Computed values

HSE06+BSE predicts that RbMgN3O6 (R3) has a binding energy of the first direct exciton of 3.283 eV and a lowest bright exciton energy of 3.539 eV. HSE06+BSE predicts that Sn2ZrF8 (C2/m) (under biaxial strain of +2.4% in the (001) plane) has a binding energy of the first direct exciton of 0.978 eV, a lowest bright exciton energy of 4.424 eV and an index of refraction n at a wavelength of 589 nm accounting for electron-hole attraction of 1.888. HSE06+BSE predicts that AuCOBr (Pmn21) (constrained to the CuCOBr lattice) has a binding energy of the first direct exciton of 0.998 eV, a lowest bright exciton energy of 2.788 eV and an index of refraction n at a wavelength of 589 nm accounting for electron-hole attraction of 2.429. HSE06+BSE gives CaWO4 (I41/a) a binding energy of the first direct exciton of 1.392 eV, a lowest bright exciton energy of 4.624 eV and an index of refraction n at a wavelength of 589 nm accounting for electron-hole attraction of 2.061. In the lab, CaWO4 (I41/a) shows a refractive index of 1.92 (tetragonal, anisotropic). HSE06+BSE predicts that YKSTe (R3m) has a binding energy of the first direct exciton of 0.352 eV and a lowest bright exciton energy of 2.477 eV. HSE06+BSE predicts that SiGeO4 (Cc) has a binding energy of the first direct exciton of 1.404 eV and an index of refraction n at a wavelength of 589 nm accounting for electron-hole attraction of 1.603. HSE06+BSE predicts that cubic calcium difluoride (biaxially strained by +3% in the (110) plane, cell otherwise fixed) has a binding energy of the first direct exciton of 1.350 eV, a lowest bright exciton energy of 7.867 eV and an index of refraction n at a wavelength of 589 nm accounting for electron-hole attraction of 1.565. Experiment gives unstrained CaF2 (Fm-3m) an exciton binding energy of 1 eV (single crystal, from exciton peak to conduction band bottom, spectra accuracy about 0.6 eV, X-ray emission/quantum yield spectra) and a refractive index of 1.434 (at 589 nm). G0W0+BSE gives K2GeCl6 (I4/m) a binding energy of the first direct exciton of 1.367 eV and an index of refraction n at a wavelength of 589 nm accounting for electron-hole attraction of 1.756. HSE06+BSE gives PbSiTeO6 (P312) (on the lattice of PbGeTeO6) a binding energy of the first direct exciton of 0.371 eV, a lowest bright exciton energy of 3.202 eV and an index of refraction n at a wavelength of 589 nm accounting for electron-hole attraction of 2.132. HSE06+BSE gives pentafluorophosphorane (PF5) (P63/mmc) (at a pressure of 0.5 GPa) a binding energy of the first direct exciton of 3.736 eV, a lowest bright exciton energy of 7.258 eV and an index of refraction n at a wavelength of 589 nm accounting for electron-hole attraction of 1.395. HSE06+BSE predicts that 2H-copper(I) gallium oxide (P63/mmc) has a binding energy of the first direct exciton of 0.365 eV and an index of refraction n at a wavelength of 589 nm accounting for electron-hole attraction of 2.491. HSE06+BSE gives LiClF2 (R-3m) a binding energy of the first direct exciton of 2.836 eV. HSE06+BSE predicts that magnesium carbodiimide (MgCN2) (Pnma) (at a pressure of 3 GPa) has a binding energy of the first direct exciton of 1.233 eV, a lowest bright exciton energy of 5.011 eV and an index of refraction n at a wavelength of 589 nm accounting for electron-hole attraction of 1.913. HSE06+BSE gives KTiF5 (Immm) a binding energy of the first direct exciton of 3.824 eV and a lowest bright exciton energy of 3.679 eV. HSE06+BSE predicts that ZrGeO4 (I41/a) (+1.6% biaxial strain in the (100) plane) has a binding energy of the first direct exciton of 0.524 eV, a lowest bright exciton energy of 5.359 eV and an index of refraction n at a wavelength of 589 nm accounting for electron-hole attraction of 2.196. HSE06+BSE predicts that NaRbSeO4 (I-4) has a binding energy of the first direct exciton of 2.902 eV, a lowest bright exciton energy of 4.479 eV and an index of refraction n at a wavelength of 589 nm accounting for electron-hole attraction of 1.540.